Calculated properties

[r2SCAN+rVV10] NaCrHfTe4 (Cm, no. 8), AFM, alternating (110) planes: largest spin moment on one atom = 3.259 μB
[HSE] RuYF6 (R-3m, no. 166), in the unit cell of RuAuF6: largest spin moment on one atom = 0.879 μB
[r²SCAN] AgTlCoCl4 (I-4, no. 82), two-up, one-down spin sequence: largest spin moment on one atom = 2.573 μB, energy relative to the parallel start = 0.776 meV per Co atom
[HSE] Na2ScTiO4 (P2/m, no. 10), +2.4% biaxial strain in (001), no Poisson relaxation: largest spin moment on one atom = 0.871 μB
[MS2] SrCaFeN2 (C2/m, no. 12), uniaxial strain ∥ [100]: -0.75%: largest spin moment on one atom = 2.661 μB
[LC-ωPBE] GdHgAsO (P4/nmm, no. 129): largest spin moment on one atom = 6.812 μB
[BEEF-vdW] NiBiF5 (C2/c, no. 15), up-up-down-down spin configuration: largest spin moment on one atom = 1.685 μB, energy relative to the parallel start = -17.26 meV per Ni atom
[LDA+U] FeWO4Cl (Pmmn, no. 59), up-up-down-down spin configuration: largest spin moment on one atom = 3.830 μB, energy relative to the parallel start = -6.619 meV per Fe atom
[MGGAC] Ba2LaRuO6 (R-3, no. 148), uniaxial strain ∥ [0001]: +2%: largest spin moment on one atom = 2.243 μB [experiment: unstrained Ba2LaRuO6 (P-1): ordered moment = 1.96 μB (powder, for Ru, neutron diffraction)]
[DFT-LDA] Fe2As2N3Br3 (P1), on the lattice of Fe2P2N3Br3: largest spin moment on one atom = 2.992 μB
[GGA-PBEsol] H6VO3F3 (R3m, no. 160), pressure: 3 GPa: largest spin moment on one atom = 1.841 μB
[HSE] wolframite-type ferric niobate: largest spin moment on one atom = 4.236 μB
[DFT-LDA] Sc5MnPd4 (P4/mmm, no. 123), FM spin arrangement (remark: doubtful): largest spin moment on one atom = 1.062 μB
[SCAN] MnS (P63mc) (remark: not the ground state): largest spin moment on one atom = 4.487 μB [experiment: ordered moment = 5 μB (wurtzite, for Mn)]
[LDA+U] americium(III) iodide (P6_3/m, no. 176): largest spin moment on one atom = 6.350 μB
[HSE] Ag2CuF4 (Cmce, no. 64), -0.5% isotropic strain within the (001) plane: largest spin moment on one atom = 0.767 μB
[rMS-RPBEl] CrAl (Fd-3m, no. 227), +3% isotropic strain within the (110) plane: largest spin moment on one atom = 2.865 μB, energy relative to the unstrained cell = 17.04 meV/atom, mean in-plane stress, positive in tension = 6.193 GPa
[GGA-PBEsol] Mg2MnSe3 (Imm2, no. 44), FM configuration: largest spin moment on one atom = 4.245 μB
[vdW-DF-cx] RbFeF6 (R-3, no. 148), in the unit cell of KFeF6: largest spin moment on one atom = 2.274 μB
[r²SCAN] Mg3MnO4 (Pmmm, no. 47), +0.8% isotropic strain within the (010) plane: largest spin moment on one atom = 4.286 μB, orbital moment of the most magnetic element = 0.002 μB, energy relative to the unstrained cell = 1.145 meV/atom, mean in-plane stress, positive in tension = 2.315 GPa
[HSEsol] CaNiO2 (Pmmn, no. 59), pressure: 2 GPa: largest spin moment on one atom = 1.718 μB
[WC] MnReIr8 (P4/m, no. 83), two-up, one-down spin sequence: largest spin moment on one atom = 2.409 μB
[HSE] Ba2SrFeSe6 (I4/m): largest spin moment on one atom = 3.486 μB
[PBEsol+SOC] K2NaUCl6 (Fm-3m, no. 225): largest spin moment on one atom = 2.462 μB, largest orbital moment on one atom, in size = 4.360 μB
[HSE03] Cu2MnGeS4 (I-42m): largest spin moment on one atom = 4.464 μB [experiment: Cu2MnGeS4 (Pmn21): ordered moment = 4.3 μB (for Mn, neutron diffraction)]
[GGA-PBEsol] Tl4MnSnF12 (R-3m, no. 166), pressure: 6 GPa: largest spin moment on one atom = 2.624 μB
[HSE] Dy2S2Te (I4/mmm, no. 139), in the unit cell of Ce2S2Te: largest spin moment on one atom = 4.929 μB
[PBEsol0] BaNiTe2O8 (R-3), spins up-up-down: largest spin moment on one atom = 1.682 μB, energy relative to the parallel start = 0.591 meV per Ni atom
[HSE] lanthanum iron oxide (Imma, no. 74), -1.6% isotropic strain within the (001) plane: largest spin moment on one atom = 4.178 μB, energy relative to the unstrained cell = 6.051 meV/atom, mean in-plane stress, positive in tension = -5.118 GPa [experiment: unstrained LaFeO3 (Pnma): ordered moment = 4.65 μB (for Fe, 43 K, neutron powder diffraction)]
[HSE03] copper dichloride, sheet, uniaxially strained in-plane by +2.4%, normal to a shortest lattice vector: largest spin moment on one atom = 0.617 μB
[sX-LDA] H2Mn2O3 (P-3m1, no. 164) (remark: not the ground state): largest spin moment on one atom = 4.688 μB
[PBEsol+SOC] Cs3MnO4 (I-42m, no. 121), in the unit cell of Cs3ReO4: largest spin moment on one atom = 1.575 μB, largest orbital moment on one atom, in size = 0.034 μB